First-principles data

When CuCaAs (P6₃/mmc, no. 194) (temperature: 300) is calculated with Boltzmann equation in r2SCAN, the mean phonon thermal conductivity at 300 K calculated with the r2SCAN functional is 5.24 W/mK.

We ran Boltzmann equation in r2SCAN on Mg2ZnF6 (P321) (temperature: 300) and found that its mean phonon thermal conductivity at 300 K calculated with the r2SCAN functional is 5.33 W/mK, its minimum principal component of κph(300 K) from the BTE at the r²SCAN level is 5.26 W/mK, its ratio of largest to smallest principal lattice thermal conductivity at 300 K from the phonon Boltzmann equation at the r²SCAN level is 1.02, its r2SCAN average phonon linewidth-to-frequency ratio at 300 K is 1.8 % and its off-diagonal share of the lattice thermal conductivity at 300 K from r2SCAN Boltzmann transport is 17 %.

When GaZn₂SbN₄ (Pc, no. 7) (temperature: 300) is calculated with Boltzmann equation in r2SCAN, the mean phonon thermal conductivity at 300 K calculated with the r2SCAN functional is 53.5 W/mK, the minimum principal component of κph(300 K) from the BTE at the r²SCAN level is 50.08 W/mK, the ratio of largest to smallest principal lattice thermal conductivity at 300 K from the phonon Boltzmann equation at the r²SCAN level is 1.15, the mean relative phonon linewidth at 300 K (BTE, r2SCAN) is 0.5 % and the off-diagonal share of the lattice thermal conductivity at 300 K from r2SCAN Boltzmann transport is 0.0 %.

We ran Boltzmann equation in r2SCAN on NpInNa₂O₆ (P2₁/c, no. 14) (temperature: 300) and found that its mean phonon thermal conductivity at 300 K calculated with the r2SCAN functional is 3.25 W/mK, its minimum principal component of κph(300 K) from the BTE at the r²SCAN level is 3.14 W/mK, its ratio of largest to smallest principal lattice thermal conductivity at 300 K from the phonon Boltzmann equation at the r²SCAN level is 1.07, its r2SCAN average phonon linewidth-to-frequency ratio at 300 K is 3.8 % and its off-diagonal share of the lattice thermal conductivity at 300 K from r2SCAN Boltzmann transport is 17 %.

When TaNa₃Cs₂O₅ (C2/c, no. 15) (temperature: 300) is calculated with Boltzmann equation in r2SCAN, the mean phonon thermal conductivity at 300 K calculated with the r2SCAN functional is 1.12 W/mK, the minimum principal component of κph(300 K) from the BTE at the r²SCAN level is 0.75 W/mK, the ratio of largest to smallest principal lattice thermal conductivity at 300 K from the phonon Boltzmann equation at the r²SCAN level is 2.16, the mean relative phonon linewidth at 300 K (BTE, r2SCAN) is 4.2 % and the off-diagonal share of the lattice thermal conductivity at 300 K from r2SCAN Boltzmann transport is 24 %.

When cubic WNa₂O₄ (temperature: 300) is calculated with Boltzmann equation in r2SCAN, the mean phonon thermal conductivity at 300 K calculated with the r2SCAN functional is 2.42 W/mK, the minimum principal component of κph(300 K) from the BTE at the r²SCAN level is 2.42 W/mK, the ratio of largest to smallest principal lattice thermal conductivity at 300 K from the phonon Boltzmann equation at the r²SCAN level is 1.00, the mean relative phonon linewidth at 300 K (BTE, r2SCAN) is 3.1 % and the off-diagonal share of the lattice thermal conductivity at 300 K from r2SCAN Boltzmann transport is 13 %.

Measurements on VYO4 (I41/amd) find a thermal conductivity of 8.9 W/(m K) (in the basal plane, 295 K, quasi-one-dimensional flash method). When VYO₄ (I4₁/amd, no. 141) (temperature: 300) is calculated with Boltzmann equation in r2SCAN, the mean phonon thermal conductivity at 300 K calculated with the r2SCAN functional is 9.2 W/mK, the minimum principal component of κph(300 K) from the BTE at the r²SCAN level is 8.08 W/mK, the ratio of largest to smallest principal lattice thermal conductivity at 300 K from the phonon Boltzmann equation at the r²SCAN level is 1.42, the mean relative phonon linewidth at 300 K (BTE, r2SCAN) is 1.9 % and the off-diagonal share of the lattice thermal conductivity at 300 K from r2SCAN Boltzmann transport is 5 %.

We ran Boltzmann equation in r2SCAN on BeCu₂SiSe₄ (I4̄2m, no. 121) (temperature: 300) and found that its mean phonon thermal conductivity at 300 K calculated with the r2SCAN functional is 7.9 W/mK, its minimum principal component of κph(300 K) from the BTE at the r²SCAN level is 6.53 W/mK, its ratio of largest to smallest principal lattice thermal conductivity at 300 K from the phonon Boltzmann equation at the r²SCAN level is 1.33, its mean relative phonon linewidth at 300 K (BTE, r2SCAN) is 1.5 % and its off-diagonal share of the lattice thermal conductivity at 300 K from r2SCAN Boltzmann transport is 2 %.